DFT results

## magnesium mercury zinc selenide (Mg2HgZn2Se5) (I-4m2)
r2SCAN+rVV10 results
lattice thermal conductivity along a at 300 K by the Boltzmann equation in r2SCAN: 3.23 W/(m K)
lattice thermal conductivity along b at 300 K by the Boltzmann equation in r2SCAN: 3.23 W/(m K)
lattice thermal conductivity along c at 300 K by the Boltzmann equation in r2SCAN: 0.96 W/(m K)
free path beyond which half of the heat is carried at 300 K by the Boltzmann equation in r2SCAN: 14.0 nm
mean lattice thermal conductivity with one isotope of each element at 300 K by the Boltzmann equation in r2SCAN: 2.56 W/(m K)
share of the heat-carrying phonons' scattering that is by four-phonon collisions at 300 K by the Boltzmann equation in r2SCAN: 24.2 %

## YAl3O6 (C2/c)
r2SCAN meta-GGA results
lattice thermal conductivity along a at 300 K by the Boltzmann equation in r2SCAN: 7.69 W/(m K)
lattice thermal conductivity along b at 300 K by the Boltzmann equation in r2SCAN: 7.42 W/(m K)
lattice thermal conductivity along c at 300 K by the Boltzmann equation in r2SCAN: 9.58 W/(m K)
free path beyond which half of the heat is carried at 300 K by the Boltzmann equation in r2SCAN: 36.9 nm
mean lattice thermal conductivity with one isotope of each element at 300 K by the Boltzmann equation in r2SCAN: 8.31 W/(m K)
share of the heat-carrying phonons' scattering that is by four-phonon collisions at 300 K by the Boltzmann equation in r2SCAN: 3.8 %

## fergusonite YNbO4 (C2/c)
r2SCAN meta-GGA results
lattice thermal conductivity along a at 300 K by the Boltzmann equation in r2SCAN: 5.50 W/(m K)
lattice thermal conductivity along b at 300 K by the Boltzmann equation in r2SCAN: 3.98 W/(m K)
lattice thermal conductivity along c at 300 K by the Boltzmann equation in r2SCAN: 5.50 W/(m K)
free path beyond which half of the heat is carried at 300 K by the Boltzmann equation in r2SCAN: 14.6 nm
mean lattice thermal conductivity with one isotope of each element at 300 K by the Boltzmann equation in r2SCAN: 4.99 W/(m K)
share of the heat-carrying phonons' scattering that is by four-phonon collisions at 300 K by the Boltzmann equation in r2SCAN: 8.7 %

## gold indium oxide (Au3InO6) (R-3)
r2SCAN meta-GGA results
lattice thermal conductivity along a at 300 K by the Boltzmann equation in r2SCAN: 9.92 W/(m K)
lattice thermal conductivity along b at 300 K by the Boltzmann equation in r2SCAN: 9.92 W/(m K)
lattice thermal conductivity along c at 300 K by the Boltzmann equation in r2SCAN: 28.57 W/(m K)
free path beyond which half of the heat is carried at 300 K by the Boltzmann equation in r2SCAN: 66.8 nm
mean lattice thermal conductivity with one isotope of each element at 300 K by the Boltzmann equation in r2SCAN: 16.15 W/(m K)
share of the heat-carrying phonons' scattering that is by four-phonon collisions at 300 K by the Boltzmann equation in r2SCAN: 9.0 %

## copper beryllium gallium selenide (CuBeGaSe3) (Cm)
r2SCAN meta-GGA results
lattice thermal conductivity along a at 300 K by the Boltzmann equation in r2SCAN: 10.25 W/(m K)
lattice thermal conductivity along b at 300 K by the Boltzmann equation in r2SCAN: 12.21 W/(m K)
lattice thermal conductivity along c at 300 K by the Boltzmann equation in r2SCAN: 9.32 W/(m K)
free path beyond which half of the heat is carried at 300 K by the Boltzmann equation in r2SCAN: 156.9 nm
mean lattice thermal conductivity with one isotope of each element at 300 K by the Boltzmann equation in r2SCAN: 10.88 W/(m K)
share of the heat-carrying phonons' scattering that is by four-phonon collisions at 300 K by the Boltzmann equation in r2SCAN: 11.4 %

## rhombohedral Bi2Te3
r2SCAN+rVV10 results
lattice thermal conductivity along a at 300 K by the Boltzmann equation in r2SCAN: 2.20 W/(m K)
lattice thermal conductivity along b at 300 K by the Boltzmann equation in r2SCAN: 2.20 W/(m K)
lattice thermal conductivity along c at 300 K by the Boltzmann equation in r2SCAN: 0.74 W/(m K)
free path beyond which half of the heat is carried at 300 K by the Boltzmann equation in r2SCAN: 23.4 nm
mean lattice thermal conductivity with one isotope of each element at 300 K by the Boltzmann equation in r2SCAN: 1.73 W/(m K)
share of the heat-carrying phonons' scattering that is by four-phonon collisions at 300 K by the Boltzmann equation in r2SCAN: 8.9 %
experiment: thermal conductivity 2 W/(m K) (single crystal, 2.3e+19 carriers per cm³, in the basal plane, 300 K, n-type), thermal conductivity 1.01 W/(m K) (single crystal, along c, lattice part)

## PtS (P42/m)
r2SCAN meta-GGA results
lattice thermal conductivity along a at 300 K by the Boltzmann equation in r2SCAN: 33.16 W/(m K)
lattice thermal conductivity along b at 300 K by the Boltzmann equation in r2SCAN: 33.16 W/(m K)
lattice thermal conductivity along c at 300 K by the Boltzmann equation in r2SCAN: 29.85 W/(m K)
free path beyond which half of the heat is carried at 300 K by the Boltzmann equation in r2SCAN: 151.4 nm
mean lattice thermal conductivity with one isotope of each element at 300 K by the Boltzmann equation in r2SCAN: 34.64 W/(m K)
share of the heat-carrying phonons' scattering that is by four-phonon collisions at 300 K by the Boltzmann equation in r2SCAN: 17.8 %

## Cu2CdGeTe2S2 (C2)
r2SCAN meta-GGA results
lattice thermal conductivity along a at 300 K by the Boltzmann equation in r2SCAN: 3.75 W/(m K)
lattice thermal conductivity along b at 300 K by the Boltzmann equation in r2SCAN: 3.84 W/(m K)
lattice thermal conductivity along c at 300 K by the Boltzmann equation in r2SCAN: 3.82 W/(m K)
free path beyond which half of the heat is carried at 300 K by the Boltzmann equation in r2SCAN: 119.8 nm
mean lattice thermal conductivity with one isotope of each element at 300 K by the Boltzmann equation in r2SCAN: 3.78 W/(m K)
share of the heat-carrying phonons' scattering that is by four-phonon collisions at 300 K by the Boltzmann equation in r2SCAN: 13.2 %

## zinc platinum tin oxide (Zn2Pt2SnO8) (P43212)
r2SCAN meta-GGA results
lattice thermal conductivity along a at 300 K by the Boltzmann equation in r2SCAN: 12.35 W/(m K)
lattice thermal conductivity along b at 300 K by the Boltzmann equation in r2SCAN: 12.35 W/(m K)
lattice thermal conductivity along c at 300 K by the Boltzmann equation in r2SCAN: 11.66 W/(m K)
free path beyond which half of the heat is carried at 300 K by the Boltzmann equation in r2SCAN: 192.1 nm
mean lattice thermal conductivity with one isotope of each element at 300 K by the Boltzmann equation in r2SCAN: 12.26 W/(m K)
share of the heat-carrying phonons' scattering that is by four-phonon collisions at 300 K by the Boltzmann equation in r2SCAN: 4.8 %

## ordered Sn0.25Ge0.75O2 (Immm)
r2SCAN meta-GGA results
lattice thermal conductivity along a at 300 K by the Boltzmann equation in r2SCAN: 29.41 W/(m K)
lattice thermal conductivity along b at 300 K by the Boltzmann equation in r2SCAN: 22.93 W/(m K)
lattice thermal conductivity along c at 300 K by the Boltzmann equation in r2SCAN: 15.65 W/(m K)
free path beyond which half of the heat is carried at 300 K by the Boltzmann equation in r2SCAN: 47.3 nm
mean lattice thermal conductivity with one isotope of each element at 300 K by the Boltzmann equation in r2SCAN: 23.51 W/(m K)
share of the heat-carrying phonons' scattering that is by four-phonon collisions at 300 K by the Boltzmann equation in r2SCAN: 4.0 %

## zinc tin nitride (ZnSnN2) (P3m1)
r2SCAN meta-GGA results
lattice thermal conductivity along a at 300 K by the Boltzmann equation in r2SCAN: 7.36 W/(m K)
lattice thermal conductivity along b at 300 K by the Boltzmann equation in r2SCAN: 7.36 W/(m K)
lattice thermal conductivity along c at 300 K by the Boltzmann equation in r2SCAN: 8.15 W/(m K)
free path beyond which half of the heat is carried at 300 K by the Boltzmann equation in r2SCAN: 36.2 nm
mean lattice thermal conductivity with one isotope of each element at 300 K by the Boltzmann equation in r2SCAN: 7.74 W/(m K)
share of the heat-carrying phonons' scattering that is by four-phonon collisions at 300 K by the Boltzmann equation in r2SCAN: 10.9 %

## ordered BeTe0.5Se0.5 (Pna21)
r2SCAN meta-GGA results
lattice thermal conductivity along a at 300 K by the Boltzmann equation in r2SCAN: 33.56 W/(m K)
lattice thermal conductivity along b at 300 K by the Boltzmann equation in r2SCAN: 32.77 W/(m K)
lattice thermal conductivity along c at 300 K by the Boltzmann equation in r2SCAN: 36.91 W/(m K)
free path beyond which half of the heat is carried at 300 K by the Boltzmann equation in r2SCAN: 201.8 nm
mean lattice thermal conductivity with one isotope of each element at 300 K by the Boltzmann equation in r2SCAN: 51.52 W/(m K)
share of the heat-carrying phonons' scattering that is by four-phonon collisions at 300 K by the Boltzmann equation in r2SCAN: 5.0 %

## K2TaSbO6 (R3)
r2SCAN meta-GGA results
lattice thermal conductivity along a at 300 K by the Boltzmann equation in r2SCAN: 5.99 W/(m K)
lattice thermal conductivity along b at 300 K by the Boltzmann equation in r2SCAN: 5.99 W/(m K)
lattice thermal conductivity along c at 300 K by the Boltzmann equation in r2SCAN: 2.14 W/(m K)
free path beyond which half of the heat is carried at 300 K by the Boltzmann equation in r2SCAN: 40.0 nm
mean lattice thermal conductivity with one isotope of each element at 300 K by the Boltzmann equation in r2SCAN: 4.71 W/(m K)
share of the heat-carrying phonons' scattering that is by four-phonon collisions at 300 K by the Boltzmann equation in r2SCAN: 6.0 %

## MgZn2O3 (Imm2)
r2SCAN meta-GGA results
lattice thermal conductivity along a at 300 K by the Boltzmann equation in r2SCAN: 39.60 W/(m K)
lattice thermal conductivity along b at 300 K by the Boltzmann equation in r2SCAN: 29.00 W/(m K)
lattice thermal conductivity along c at 300 K by the Boltzmann equation in r2SCAN: 32.46 W/(m K)
free path beyond which half of the heat is carried at 300 K by the Boltzmann equation in r2SCAN: 118.9 nm
mean lattice thermal conductivity with one isotope of each element at 300 K by the Boltzmann equation in r2SCAN: 36.29 W/(m K)
share of the heat-carrying phonons' scattering that is by four-phonon collisions at 300 K by the Boltzmann equation in r2SCAN: 7.3 %

## gadolinium vanadium oxide (GdVO4) (I41/amd)
r2SCAN meta-GGA results
remark: without scattering by spins
lattice thermal conductivity along a at 300 K by the Boltzmann equation in r2SCAN: 7.51 W/(m K)
lattice thermal conductivity along b at 300 K by the Boltzmann equation in r2SCAN: 7.51 W/(m K)
lattice thermal conductivity along c at 300 K by the Boltzmann equation in r2SCAN: 9.30 W/(m K)
mean lattice thermal conductivity with one isotope of each element at 300 K by the Boltzmann equation in r2SCAN: 8.14 W/(m K)
lattice thermal conductivity in its best direction at 300 K by the Boltzmann equation in r2SCAN: 9.30 W/(m K)
experiment: thermal conductivity 8.5 W/(m K) (in the basal plane, 295 K, quasi-one-dimensional flash method), thermal conductivity 9.5 W/(m K) (single crystal, along c, undoped, approximate literature average)

## Cs2Cd2InAlTe6 (C2)
r2SCAN meta-GGA results
lattice thermal conductivity along a at 300 K by the Boltzmann equation in r2SCAN: 0.32 W/(m K)
lattice thermal conductivity along b at 300 K by the Boltzmann equation in r2SCAN: 0.33 W/(m K)
lattice thermal conductivity along c at 300 K by the Boltzmann equation in r2SCAN: 0.15 W/(m K)
free path beyond which half of the heat is carried at 300 K by the Boltzmann equation in r2SCAN: 2.0 nm
mean lattice thermal conductivity with one isotope of each element at 300 K by the Boltzmann equation in r2SCAN: 0.26 W/(m K)
share of the heat-carrying phonons' scattering that is by four-phonon collisions at 300 K by the Boltzmann equation in r2SCAN: 25.7 %

## Tl2AgGa3Al4S12 (P1)
r2SCAN meta-GGA results
lattice thermal conductivity along a at 300 K by the Boltzmann equation in r2SCAN: 0.53 W/(m K)
lattice thermal conductivity along b at 300 K by the Boltzmann equation in r2SCAN: 1.38 W/(m K)
lattice thermal conductivity along c at 300 K by the Boltzmann equation in r2SCAN: 0.54 W/(m K)
free path beyond which half of the heat is carried at 300 K by the Boltzmann equation in r2SCAN: 5.2 nm
mean lattice thermal conductivity with one isotope of each element at 300 K by the Boltzmann equation in r2SCAN: 0.82 W/(m K)
share of the heat-carrying phonons' scattering that is by four-phonon collisions at 300 K by the Boltzmann equation in r2SCAN: 14.0 %

## Hf2Ti3GeO12 (Pc)
r2SCAN meta-GGA results
lattice thermal conductivity along a at 300 K by the Boltzmann equation in r2SCAN: 2.16 W/(m K)
lattice thermal conductivity along b at 300 K by the Boltzmann equation in r2SCAN: 3.42 W/(m K)
lattice thermal conductivity along c at 300 K by the Boltzmann equation in r2SCAN: 2.35 W/(m K)
free path beyond which half of the heat is carried at 300 K by the Boltzmann equation in r2SCAN: 12.7 nm
mean lattice thermal conductivity with one isotope of each element at 300 K by the Boltzmann equation in r2SCAN: 2.65 W/(m K)
share of the heat-carrying phonons' scattering that is by four-phonon collisions at 300 K by the Boltzmann equation in r2SCAN: 7.0 %

## Be2SnSiP4 (I-4)
r2SCAN meta-GGA results
lattice thermal conductivity along a at 300 K by the Boltzmann equation in r2SCAN: 46.24 W/(m K)
lattice thermal conductivity along b at 300 K by the Boltzmann equation in r2SCAN: 46.24 W/(m K)
lattice thermal conductivity along c at 300 K by the Boltzmann equation in r2SCAN: 36.93 W/(m K)
free path beyond which half of the heat is carried at 300 K by the Boltzmann equation in r2SCAN: 511.3 nm
mean lattice thermal conductivity with one isotope of each element at 300 K by the Boltzmann equation in r2SCAN: 47.48 W/(m K)
share of the heat-carrying phonons' scattering that is by four-phonon collisions at 300 K by the Boltzmann equation in r2SCAN: 4.7 %

## Y3TaO7 (C2221)
r2SCAN meta-GGA results
lattice thermal conductivity along a at 300 K by the Boltzmann equation in r2SCAN: 2.15 W/(m K)
lattice thermal conductivity along b at 300 K by the Boltzmann equation in r2SCAN: 2.12 W/(m K)
lattice thermal conductivity along c at 300 K by the Boltzmann equation in r2SCAN: 3.16 W/(m K)
free path beyond which half of the heat is carried at 300 K by the Boltzmann equation in r2SCAN: 17.5 nm
mean lattice thermal conductivity with one isotope of each element at 300 K by the Boltzmann equation in r2SCAN: 2.48 W/(m K)
share of the heat-carrying phonons' scattering that is by four-phonon collisions at 300 K by the Boltzmann equation in r2SCAN: 22.8 %

## InGaSeS2 (Cmc21)
r2SCAN+rVV10 results
lattice thermal conductivity along a at 300 K by the Boltzmann equation in r2SCAN: 6.65 W/(m K)
lattice thermal conductivity along b at 300 K by the Boltzmann equation in r2SCAN: 1.11 W/(m K)
lattice thermal conductivity along c at 300 K by the Boltzmann equation in r2SCAN: 5.91 W/(m K)
free path beyond which half of the heat is carried at 300 K by the Boltzmann equation in r2SCAN: 76.4 nm
mean lattice thermal conductivity with one isotope of each element at 300 K by the Boltzmann equation in r2SCAN: 4.59 W/(m K)
share of the heat-carrying phonons' scattering that is by four-phonon collisions at 300 K by the Boltzmann equation in r2SCAN: 6.0 %

## Li3Be3As2P (Cmme)
r2SCAN meta-GGA results
lattice thermal conductivity along a at 300 K by the Boltzmann equation in r2SCAN: 5.92 W/(m K)
lattice thermal conductivity along b at 300 K by the Boltzmann equation in r2SCAN: 4.62 W/(m K)
lattice thermal conductivity along c at 300 K by the Boltzmann equation in r2SCAN: 3.00 W/(m K)
free path beyond which half of the heat is carried at 300 K by the Boltzmann equation in r2SCAN: 21.9 nm
mean lattice thermal conductivity with one isotope of each element at 300 K by the Boltzmann equation in r2SCAN: 4.53 W/(m K)
share of the heat-carrying phonons' scattering that is by four-phonon collisions at 300 K by the Boltzmann equation in r2SCAN: 8.1 %

## Na7BiMg2HgTeO12 (C2)
r2SCAN meta-GGA results
lattice thermal conductivity along a at 300 K by the Boltzmann equation in r2SCAN: 1.79 W/(m K)
lattice thermal conductivity along b at 300 K by the Boltzmann equation in r2SCAN: 1.54 W/(m K)
lattice thermal conductivity along c at 300 K by the Boltzmann equation in r2SCAN: 2.00 W/(m K)
free path beyond which half of the heat is carried at 300 K by the Boltzmann equation in r2SCAN: 21.5 nm
mean lattice thermal conductivity with one isotope of each element at 300 K by the Boltzmann equation in r2SCAN: 1.80 W/(m K)
share of the heat-carrying phonons' scattering that is by four-phonon collisions at 300 K by the Boltzmann equation in r2SCAN: 12.3 %

## BeGeN2 (Pmc21)
r2SCAN meta-GGA results
lattice thermal conductivity along a at 300 K by the Boltzmann equation in r2SCAN: 127.39 W/(m K)
lattice thermal conductivity along b at 300 K by the Boltzmann equation in r2SCAN: 64.32 W/(m K)
lattice thermal conductivity along c at 300 K by the Boltzmann equation in r2SCAN: 68.83 W/(m K)
free path beyond which half of the heat is carried at 300 K by the Boltzmann equation in r2SCAN: 194.8 nm
mean lattice thermal conductivity with one isotope of each element at 300 K by the Boltzmann equation in r2SCAN: 109.13 W/(m K)
share of the heat-carrying phonons' scattering that is by four-phonon collisions at 300 K by the Boltzmann equation in r2SCAN: 1.0 %

## barium bismuth nitride (Ba3BiN) (P63/mmc)
r2SCAN+rVV10 results
lattice thermal conductivity along a at 300 K by the Boltzmann equation in r2SCAN: 0.89 W/(m K)
lattice thermal conductivity along b at 300 K by the Boltzmann equation in r2SCAN: 0.89 W/(m K)
lattice thermal conductivity along c at 300 K by the Boltzmann equation in r2SCAN: 2.79 W/(m K)
free path beyond which half of the heat is carried at 300 K by the Boltzmann equation in r2SCAN: 8.6 nm
mean lattice thermal conductivity with one isotope of each element at 300 K by the Boltzmann equation in r2SCAN: 1.53 W/(m K)
share of the heat-carrying phonons' scattering that is by four-phonon collisions at 300 K by the Boltzmann equation in r2SCAN: 13.9 %

## magnesium cadmium vanadium oxide (Mg2CdV2O8) (P21/c)
r2SCAN meta-GGA results
lattice thermal conductivity along a at 300 K by the Boltzmann equation in r2SCAN: 2.13 W/(m K)
lattice thermal conductivity along b at 300 K by the Boltzmann equation in r2SCAN: 2.10 W/(m K)
lattice thermal conductivity along c at 300 K by the Boltzmann equation in r2SCAN: 3.10 W/(m K)
free path beyond which half of the heat is carried at 300 K by the Boltzmann equation in r2SCAN: 26.5 nm
mean lattice thermal conductivity with one isotope of each element at 300 K by the Boltzmann equation in r2SCAN: 2.45 W/(m K)
share of the heat-carrying phonons' scattering that is by four-phonon collisions at 300 K by the Boltzmann equation in r2SCAN: 11.1 %

## cadmium zinc oxide (Cd2ZnO3) (Imm2)
r2SCAN meta-GGA results
lattice thermal conductivity along a at 300 K by the Boltzmann equation in r2SCAN: 12.37 W/(m K)
lattice thermal conductivity along b at 300 K by the Boltzmann equation in r2SCAN: 9.08 W/(m K)
lattice thermal conductivity along c at 300 K by the Boltzmann equation in r2SCAN: 9.93 W/(m K)
free path beyond which half of the heat is carried at 300 K by the Boltzmann equation in r2SCAN: 37.8 nm
mean lattice thermal conductivity with one isotope of each element at 300 K by the Boltzmann equation in r2SCAN: 10.77 W/(m K)
share of the heat-carrying phonons' scattering that is by four-phonon collisions at 300 K by the Boltzmann equation in r2SCAN: 15.0 %

## Sr3LaBi3 intermetallic (Cc)
r2SCAN+rVV10 results
lattice thermal conductivity along a at 300 K by the Boltzmann equation in r2SCAN: 1.19 W/(m K)
lattice thermal conductivity along b at 300 K by the Boltzmann equation in r2SCAN: 1.20 W/(m K)
lattice thermal conductivity along c at 300 K by the Boltzmann equation in r2SCAN: 1.25 W/(m K)
free path beyond which half of the heat is carried at 300 K by the Boltzmann equation in r2SCAN: 21.6 nm
mean lattice thermal conductivity with one isotope of each element at 300 K by the Boltzmann equation in r2SCAN: 1.21 W/(m K)
share of the heat-carrying phonons' scattering that is by four-phonon collisions at 300 K by the Boltzmann equation in r2SCAN: 6.7 %

## PdSe2 (C2/c)
r2SCAN meta-GGA results
lattice thermal conductivity along a at 300 K by the Boltzmann equation in r2SCAN: 8.52 W/(m K)
lattice thermal conductivity along b at 300 K by the Boltzmann equation in r2SCAN: 4.92 W/(m K)
lattice thermal conductivity along c at 300 K by the Boltzmann equation in r2SCAN: 10.97 W/(m K)
free path beyond which half of the heat is carried at 300 K by the Boltzmann equation in r2SCAN: 47.8 nm
mean lattice thermal conductivity with one isotope of each element at 300 K by the Boltzmann equation in r2SCAN: 8.61 W/(m K)
share of the heat-carrying phonons' scattering that is by four-phonon collisions at 300 K by the Boltzmann equation in r2SCAN: 8.0 %
experiment: PdSe2 (Pbca): thermal conductivity 9.4 W/(m K) (nanostructure, 9.6 nm, in the basal plane, 295 K, suspended thermal bridge), thermal conductivity 25.35 W/(m K) (nanostructure, 7.2 nm, in the basal plane, 295 K, micro-Raman thermometry)

## TlLa2VMo2O12 (P-1)
r2SCAN meta-GGA results
lattice thermal conductivity along a at 300 K by the Boltzmann equation in r2SCAN: 0.93 W/(m K)
lattice thermal conductivity along b at 300 K by the Boltzmann equation in r2SCAN: 0.88 W/(m K)
lattice thermal conductivity along c at 300 K by the Boltzmann equation in r2SCAN: 0.63 W/(m K)
free path beyond which half of the heat is carried at 300 K by the Boltzmann equation in r2SCAN: 1.4 nm
mean lattice thermal conductivity with one isotope of each element at 300 K by the Boltzmann equation in r2SCAN: 0.79 W/(m K)
share of the heat-carrying phonons' scattering that is by four-phonon collisions at 300 K by the Boltzmann equation in r2SCAN: 25.1 %

## CdSiP2 (I-42d)
r2SCAN meta-GGA results
lattice thermal conductivity along a at 300 K by the Boltzmann equation in r2SCAN: 13.09 W/(m K)
lattice thermal conductivity along b at 300 K by the Boltzmann equation in r2SCAN: 13.09 W/(m K)
lattice thermal conductivity along c at 300 K by the Boltzmann equation in r2SCAN: 12.00 W/(m K)
free path beyond which half of the heat is carried at 300 K by the Boltzmann equation in r2SCAN: 390.6 nm
mean lattice thermal conductivity with one isotope of each element at 300 K by the Boltzmann equation in r2SCAN: 13.06 W/(m K)
share of the heat-carrying phonons' scattering that is by four-phonon collisions at 300 K by the Boltzmann equation in r2SCAN: 11.8 %
experiment: thermal conductivity 13.6 W/(m K) (295 K), thermal conductivity 13.6 W/(m K) (chalcopyrite, single crystal)

## Ga3AsS3 (Cm)
r2SCAN+rVV10 results
lattice thermal conductivity along a at 300 K by the Boltzmann equation in r2SCAN: 11.17 W/(m K)
lattice thermal conductivity along b at 300 K by the Boltzmann equation in r2SCAN: 17.68 W/(m K)
lattice thermal conductivity along c at 300 K by the Boltzmann equation in r2SCAN: 8.62 W/(m K)
free path beyond which half of the heat is carried at 300 K by the Boltzmann equation in r2SCAN: 96.7 nm
mean lattice thermal conductivity with one isotope of each element at 300 K by the Boltzmann equation in r2SCAN: 12.47 W/(m K)
share of the heat-carrying phonons' scattering that is by four-phonon collisions at 300 K by the Boltzmann equation in r2SCAN: 13.0 %